Simulation summary

Sn3SiS8, neutral sulfur vacancy defect (VS) (site 3 of 3) in a sheet, relative to the pure elements, supercell of 24 atoms by PET-OMat-S (machine-learned potential) → E_f 1.5 eV
AuCd-type IrMo by LDA (remark: doubtful: it includes the strain energy of another functional's geometry) → ΔE_f -0.3 eV/atom
orthorhombic Sn2VSc(100) (Pmn21, no. 31), 4.2 Å thick film by r²SCAN → magnetic moment 0.8 Bohr magnetons per atom
monoclinic FeCo (P2/c, no. 13) by PBEsol → cell volume per atom 11 Å³ per atom [lab value: FeCo (Pm-3m): volume = 11.66 Å³/atom (diffraction)]
zinc-blende CdSe (F-43m, no. 216), selenium-site iodine (ISe), 1 out of 16 by MACE-MPA-0 (machine-learned potential) → substitution energy E_sub 0.5 eV
orthorhombic NiCoFe2 (Pmmm, no. 47) by PBEsol → magnetic moment 1.9 Bohr magnetons per atom
LiAgO (I4/mmm) by SevenNet-0 (machine-learned potential) → bulk modulus 50 GPa
CuAl2 (Cmmm), (010) surface, 17.4 Å film by PET-OMAD-S (machine-learned potential) → surface energy σ 1.2 J/m^2